First-principles data

| Crystal | Symmetry | System | Method | Remark | Result | measured |
|---|---|---|---|---|---|---|
| CaY2Au3 | P4/mmm | - | PBEsol | - | room-temperature resistivity 21 uOhm cm | - |
| TaVSn2 | I4mm, no. 107 | - | r2SCAN | - | lattice constant a 3.324 angstrom; lattice parameter c 15.03 angstrom; density 9.387 g/cm³; average nearest-neighbor distance 2.774 angstrom; minimum distance from Sn to its nearest neighbors 2.848 angstrom; longest Sn–X distance (X = first-shell neighbor) 3.324 angstrom | - |
| Ta3AlB8 | P6/mmm, no. 191 | - | OFR2 | - | E_f -0.5 eV per atom | - |
| Ba2CuAu | R3m, no. 160 | - | LDA | - | E_f -0.4 eV per atom | - |
| MgZn5 | P-62m | - | HISS | - | computed band gap 0.0 eV | MgZn5 (phase not stated): band gap 0 eV (metallic, no gap) |
| CrAlS3 | Cmc2_1, no. 36 | - | optPBE-vdW | - | computed band gap 1.0 eV | - |
| Ag2SOH2 | Pmn2_1, no. 31 | - | B3LYP | - | computed minimum direct energy gap 2.531 eV | - |
| InGa5B2P8 | R3m, no. 160 | - | r2SCAN | - | computed band gap 0.2 eV | - |
| Mg3PBr3 | Pm-3m, no. 221 | - | SCAN+rVV10 | - | computed band gap 2.0 eV | - |
| MgCdS2 | I4_1/amd, no. 141 | - | DD-r2SCANH | - | computed minimum direct energy gap 2.857 eV | - |
| Ni4SnSiO8 | F-43m | at 2 GPa | TM | - | largest local spin magnetic moment μ_spin 1.622 μ_B | - |
| TiP-type ZrAs | - | at 10 GPa | r2SCAN | - | volume per atom 19 Å^3/atom | ZrAs (P63/mmc) at ambient pressure: volume 20.16 Å³/atom (diffraction) |
| MgZn2Te3 | C2221 | - | r2SCAN | - | minimum optical phonon frequency ω_min at the Γ point (imaginary modes negative) 52.04 cm-1; average lattice thermal conductivity at 300 K 11.57 W/m-K; Tr(κ_L)/3 at 300 K with zero isotopic mass variance 11.91 W/m-K | - |
| Rb2AgInF6 | Fm-3m, no. 225 | - | WC | without LO-TO splitting | maximum zone-center phonon frequency (no LO-TO splitting) 499 cm-1 | - |
| Li2InAlSeS3 | P1 | - | r2SCAN | - | total (electronic + ionic) dielectric constant 7 | - |
| NaTlS2 | P-6m2, no. 187 | - | PET-OMat-S (machine-learned potential) | - | volume per atom 28 Å^3/atom | - |
| Ba2SrBi2 | P-3m1 | - | HSE06 | - | computed minimum direct energy gap 0.526 eV | - |
| ScLa2Zn3 | P4/mmm, no. 123 | - | HSE06 | - | volume per atom 24 Å^3/atom | - |
| BeZn4SeTe4 | R3m, no. 160 | - | PET-OMAD-S+D3(BJ) (machine-learned potential) | without LO-TO splitting | maximum zone-center phonon frequency (no LO-TO splitting) 495 cm-1 | - |
| Ta2RhSi2 | P4/mbm, no. 127 | - | PBEsol | without LO-TO splitting | maximum zone-center phonon frequency (no LO-TO splitting) 484 cm-1 | - |
| As2SSe2 | R-3m, no. 166 | - | HSE06+D3 | - | computed band gap 1.0 eV | As2SSe2 (amorphous): optical gap 1.62 eV (298 K, photon energy where absorption coefficient is about 8 cm-1, optical transmission) |
| ScTi2Si2 | P4/mbm, no. 127 | - | PBEsol | - | second-order elastic constant C33 176.5 GPa; second-order elastic constant C44 108.3 GPa; Poisson's ratio (Hill) 0.211; longitudinal acoustic velocity (polycrystalline average) 7.849 km s⁻¹; speed of sound (shear waves, polycrystal) 4.753 km s⁻¹; Debye temperature (elastic) 622.8 K | - |
| Mg4Ga4P3N | I4mm | - | HSE06 | - | E_f -0.3 eV per atom | - |
| TaIrCoAl | R3m | - | PBEsol+SOC | - | largest local spin magnetic moment μ_spin 1.291 μ_B; magnitude of the largest atomic orbital magnetic moment 0.058 μ_B | - |